Formula  Symmetry  Functional  Formation enthalpy [eV/atom]  lab value
FeGe(OH)6  P1  PBEsol  -1.21  -
InBr3 (indium bromide)  C2/m, #12  optB88-vdW  -0.83  formation enthalpy = -428.9 kJ/mol (298 K)
rock-salt EuS  -  vdW-DF-cx  -2.31  formation enthalpy = -443.5 kJ/mol (rock-salt, 298 K)
WOF4  P-1, #2  vdW-DF-cx  -2.62  WOF4 (C2/m): formation enthalpy = -1414.5 kJ/mol (298 K)
LiAlSi2O6  C2/c, #15  PBE  -2.76  formation enthalpy = -3054 kJ/mol (298.15 K, critical compilation of experimental data)
α-CsCl  Pm-3m  r2SCAN+rVV10  -2.34  formation enthalpy = -442.8 kJ/mol (298 K)
sillenite-type Bi12SiO20  -  HSE06, corrected for spin-orbit coupling  -1.14  -
K3B6O10Cl  R3m, #160  vdW-DF3-opt2  -2.52  -
IrO2 (iridium oxide)  P4_2/mnm, #136  PBEsol  -0.89  formation enthalpy = -243 kJ/mol, or -0.838 eV/atom (298 K, Barin thermochemical tables)
Nb2SnC MAX phase  -  HSEsol  -0.59  -
double perovskite Sr2CaWO6  P2_1/c, #14  PBE+U  -2.98  -
NaCl-type LiH  -  r2SCAN  -0.47  formation enthalpy = -90.6 kJ/mol, or -0.47 eV/atom (298 K)
Tl2BiP2S7  C2/c, #15  HSE06, corrected for spin-orbit coupling  -0.38  -
phenacite-type Ge3N4  -  optB86b-vdW  -0.15  Ge3N4 (phase not stated): formation enthalpy = -61.9 kJ/mol (298 K)
YB6 (yttrium boride)  Pm-3m, #221  r2SCAN+rVV10  -0.47  -
skutterudite CoAs3  -  MS2  -0.37  -
TbPO4  I4_1/amd, #141  PBEsol  -3.12  formation enthalpy = -1969 kJ/mol (powder, 298.15 K, oxide-melt solution calorimetry)
Mg2Si  Fm-3m  LAK  -0.15  formation enthalpy = -67 kJ/mol, or -0.23 eV/atom
LaAl intermetallic  Cmcm, #63  r2SCAN  -0.47  -
Cu2MnAl Heusler alloy  Fm-3m, #225  r2SCAN+D4  -0.23  -
chalcostibite CuSbS2  Pnma, #62  r2SCAN  -0.32  formation enthalpy = -126.9 kJ/mol, or -0.3288 eV/atom (powder, 298 K, EMF with a Cu+ solid electrolyte)
SmAlO3 perovskite  -  optB86b-vdW  -3.52  formation enthalpy = -1790 kJ/mol, or -3.7104 eV/atom (perovskite, 298 K)
FeB-type YNi  -  MACE-MPA-0 (a learned potential that was trained on PBE), at its own relaxed structure and not DFT's  -0.43  -
EuBiW2O9 (europium bismuth tungsten oxide)  Pnma, #62  LDA  -2.49  -
CsCl-type ScAg  -  vdW-DF2  -0.29  formation enthalpy = -0.272 eV/atom
monoclinic TlGaSe2  C2/c  r2SCAN  -0.69  -
AlTi4N3  P63/mmc  AM05  -1.56  -
Ag2GeS3  Cmc2_1, #36  BEEF-vdW  -0.23  formation enthalpy = -198 kJ/mol, or -0.342 eV/atom (298 K, EMF)
Bi4O3(BO3)2  P21/c  HSE06  -1.61  -
CuAlTe2  I-42d  HSE06  -0.51  -
yellow InCl  -  HSE06  -0.87  formation enthalpy = -186 kJ/mol (cubic)
211 MAX phase V2AlC  -  HSE06  -0.62  formation enthalpy = -188.3 kJ/mol (298 K, from measured equilibrium temperature)